DFT results

* trigonal K2RhO2F [P-3m1]: HSE06 atomic volume 13.8 Å³ per atom
* tetragonal Ta2W [P4/nmm]: PET-OMat-S (machine-learned potential) atomic volume 17.5 Å³ per atom
* MgIn2O4 [Cmcm]: PBEsol atomic volume 11.7 Å³ per atom
* cubic PtAg3 [Pm-3m]: HSE12 atomic volume 16.8 Å³ per atom
* cubic CuZnGe [F-43m]: r2SCAN+SOC atomic volume 15.5 Å³ per atom
* rhombohedral ZnTlAsSe [R3m]: HSE06 atomic volume 27.0 Å³ per atom
* α-quartz SiO2, at p = 1.5 GPa: PET-OMAD-S (machine-learned potential) atomic volume 12.3 Å³ per atom [measured: SiO2 (P3221) at ambient pressure: volume = 12.54 Å³/atom (diffraction)]
* InAl3AsSb3 [Cm], at 3 GPa: r2SCAN+D3(BJ) atomic volume 27.2 Å³ per atom
* SrCa3Ru4P4 [I4mm]: PET-OMat-S (machine-learned potential) atomic volume 22.1 Å³ per atom
* cubic La4Se3S [Pm-3m]: PBEsol atomic volume 26.6 Å³ per atom
* orthorhombic perovskite YInO3, at p = 1.5 GPa: PBEsol atomic volume 12.7 Å³ per atom [measured: YInO3 (P63cm) at ambient pressure: volume = 13.86 Å³/atom (diffraction)]
* hexagonal Co4PtNi [P6/mmm], at p = 12 GPa: EAM (force field) atomic volume 10.9 Å³ per atom
* B2 LuZn [Pm-3m]: PBEsol atomic volume 20.2 Å³ per atom [measured: volume = 21.27 Å³/atom (diffraction)]
* hexagonal Ta4AuSiC2 [P-6m2]: r²SCAN atomic volume 14.3 Å³ per atom
* rhombohedral In2Al3N5 [R-3m]: PBEsol atomic volume 10.0 Å³ per atom
* SnPtS4 [P-3m1], +3% uniaxial strain along [1-100]: PET-OMat-S+D3(BJ) (machine-learned potential) atomic volume 19.9 Å³ per atom
* cubic GaN, biaxial ε_∥ = -3%, (110) plane: GFN1-xTB (tight binding) atomic volume 12.4 Å³ per atom [measured: unstrained GaN (P63mc): volume = 11.52 Å³/atom (diffraction)]
* orthorhombic BeHF [I212121], biaxial ε_∥ = -3%, (100) plane: rVV10 atomic volume 9.8 Å³ per atom
* tetragonal HfTiN2O [I4mm], biaxial ε_∥ = +0.8%, (110) plane: PET-OMAD-S (machine-learned potential) atomic volume 15.6 Å³ per atom
* La2CuZnAl6 [P4mm]: WC atomic volume 19.5 Å³ per atom
* cubic Ta3Pd [Pm-3n]: TM atomic volume 17.1 Å³ per atom
* tetragonal CuHg2GaSe4 [I-4]: r²SCAN atomic volume 25.4 Å³ per atom
* tetragonal V2Sn [I4/mmm], biaxial ε_∥ = -1%, (100) plane: HSE06 atomic volume 15.3 Å³ per atom
* monoclinic SrBiS2Cl [C2/m]: r²SCAN atomic volume 29.4 Å³ per atom
* tetragonal V3Mo2 [I4/mmm]: vdW-DF3-opt1 atomic volume 13.9 Å³ per atom
* AlB2-type TaB2 [P6/mmm], -1.2% biaxial strain in the (10-10) plane: HSE06 atomic volume 8.9 Å³ per atom [measured: unstrained TaB2 (P6/mmm): volume = 8.98 Å³/atom (diffraction)]
* tetragonal MgZnTe2 [P-4m2]: HISS atomic volume 30.9 Å³ per atom
* monoclinic SrCaY2Au4Zn4 [C2/m], biaxial ε_∥ = -1.2%, (001) plane: HSE06 atomic volume 22.4 Å³ per atom
* TeCl3 [Cm]: r2SCAN+D3(BJ) atomic volume 30.0 Å³ per atom
* tetragonal YSi2TaO8 [I-4]: PBEsol atomic volume 9.9 Å³ per atom
* tetragonal CaGd2InS [P4/mmm]: HSE06 (remark: not the ground state) atomic volume 29.0 Å³ per atom
* tetragonal FeIr4 [I4/m]: PET-OMat-S (machine-learned potential) (remark: not the ground state) atomic volume 13.8 Å³ per atom